Calculated properties

| Crystal | Symmetry | Case | measured | Method | Remark | Result |
|---|---|---|---|---|---|---|
| O12 Re3 U1 | Im-3m | - | - | MACE-MPA-0 (machine-learned potential) | - | average volume per atom 14.8 Å³ per atom |
| Mg1 Zn2 Zr1 | - | slab model of the (110) surface, approx. thickness 9 Å, In instead of the outermost Mg | - | PBEsol | - | density of states N(E) averaged over approximately EF ± 0.2 eV 0.667 states/eV per atom |
| Sc4BiS2 | P21/m | neutral Sc vacancy (4-fold site), 28-atom cell, from the pure elements | - | r2SCAN | - | formation energy E_f 1.48 eV |
| Ba4 Li6 N8 Nb1 Ta1 | C2 | - | - | MS0 | doubtful: it includes the strain energy of another functional's geometry | formation energy referenced to the C2/c phases of Li3Ba2TaN4 and Li3Ba2NbN4 -0.085 meV/atom |
| Mn1 S6 V2 | C2/m | atomically thin sheet, 1L nanosheet | - | LDA | doubtful | E_vac − EF 5.73 eV |
| Cd3Zn2Se2Te3 | Imm2 | (100) surface, 8.7 Å film | - | HSE12s | - | E_vac − E_VBM 5.81 eV |
| Mo1 S1 Se5 Sn1 W1 | Cm | - | - | r²SCAN+D3(BJ) | - | formation energy referenced to the Cm phases of SnWMoS6 and SnWMoSe6 -7.550 meV/atom |
| Ra2YMoO6 | Fm-3m | neutral O vacancy, 30-atom cell | - | r2SCAN | - | maximum host-atom displacement 0.084 Å |
| Fe1 Ge1 O1 Se1 | Pca21 | - | - | BEEF-vdW | not the ground state | magnetic moment per atom 1.00 μB/atom |
| CuP2BiSe6 | R-3 | sheet, 1 layer | - | rev-vdW-DF2 | - | electron effective mass 0.14 m_0 |
| α-niobium hemicarbide | Pnma | boron-for-carbon substitution, 1-in-8 replacement | - | rev-vdW-DF2 | - | density of states N(E) averaged over approximately EF ± 0.4 eV 0.602 states/eV per atom |
| infinite-layer SrCuO2 | P4/mmm | Y substituting for Sr, 1 in 8 | - | HSE06 | - | substitution energy -2.99 eV |
| Ga1 In1 N2 | Cm | - | In0.5Ga0.5N (alloy, wurtzite, P63mc): band gap = 1.75 eV (film, 295 K, optical absorption) | TM | - | calculated widest DOS gap near the Fermi level EF 0.424 eV; calculated occupied-unoccupied gap 0.424 eV |
| Au3 Ga2 Pd3 Sr2 | C2/m | - | - | LDA | - | density of states N(E) averaged over approximately EF ± 0.4 eV 0.402 states/eV per atom |
| Mg4 Sb1 Sn1 | P4/mmm | - | - | r2SCAN | - | density of states N(E) averaged over approximately EF ± 0.2 eV 0.414 states/eV per atom |
| HfSnS2Te2 | P3m1 | As substituting for Te (site 4 of 4), 1 in 12 | - | rVV10 | - | density of states N(E) averaged over approximately EF ± 0.4 eV 0.372 states/eV per atom |